According to LDA, Y3InGaN5 (space group R3m) has a formation energy of -1.24 eV/atom. According to PBE, orthorhombic GeHf₂O₆ (space group C222) (remark: doubtful) has a mean distance to the nearest neighbour of 1.852 Å. According to PBE, tetragonal Al₃Ni₉C (space group P4/mmm) has a lattice constant a of 3.708 Å, a lattice constant c of 10.53 Å, a density of 7.122 g/cm³, a mean distance to the nearest neighbour of 2.238 Å, a shortest distance from Ni to its first shell of neighbours of 1.854 Å and a longest distance from Ni to its first shell of neighbours of 2.622 Å. According to PBEsol, tetragonal ZrO₂ (+1% axial strain in the [110] direction) has a volume of 11.2 Å³/atom. In the lab, unstrained ZrO2 (P42/nmc) shows a volume of 11.16 Å³/atom (diffraction). At the Stillinger-Weber (force field) level, trigonal ZnCdSSe (space group P3m1) shows a volume of 23.6 Å³/atom. According to PET-MAD-S 1.6 (machine-learned potential), tetragonal GeScGaS₄ (space group I4̄m2) has a lowest optical phonon at the zone centre (negative if imaginary) of -110.0 cm⁻¹. At the PBE level, hexagonal CuBa₂S₃ (space group P6̄) shows a density of states within about 0.2 eV of the Fermi level of 0.668 states/eV per atom, a spin polarisation near the Fermi level of -40.25 % and a largest spin moment on one atom of 0.327 μB. At the r²SCAN level, sillimanite (Al₂SiO₅) (space group Pnma) (under biaxial strain of +1.6% in the (100) plane, other dimensions fixed) shows a mean distance to the nearest neighbour of 1.689 Å, a shortest distance from Al to its first shell of neighbours of 1.718 Å and a longest distance from Al to its first shell of neighbours of 1.973 Å. At the PBEsol level, a sheet of MoSSe (+2.4% biaxial strain in its plane) shows an energy relative to the unstrained cell of 15.56 meV/atom and a mean in-plane stress, positive in tension of 3.477 N/m. According to PBE, monoclinic PdTeSe (space group P2₁/c) (+1.6% axial strain in the [001] direction) has a density of states within about 0.4 eV of the Fermi level of 0.576 states/eV per atom, an energy relative to the unstrained cell of 0.475 meV/atom and a uniaxial stress, positive in tension of 0.384 GPa. At the PBE level, orthorhombic Ni₅PtFeMn (space group Pmm2) (at the lattice parameters of MnFeCoNi₅) shows a calculated band gap of 0.00 eV. At the PBE level, orthorhombic Bi₂VK₄ (space group Cmcm) shows a largest spin moment on one atom of 2.690 μB.